Computed values

[r²SCAN] Sn2 Zr1 (space group Fddd, No. 70): volume per atom = 22.8 Å^3/atom
[HISS] B4 V3 (space group Immm, No. 71), -2% uniaxial deformation along [100]: volume per atom = 8.1 Å^3/atom; vs expt.: unstrained B4 V3 (Immm): volume 8.52 Å³/atom (diffraction)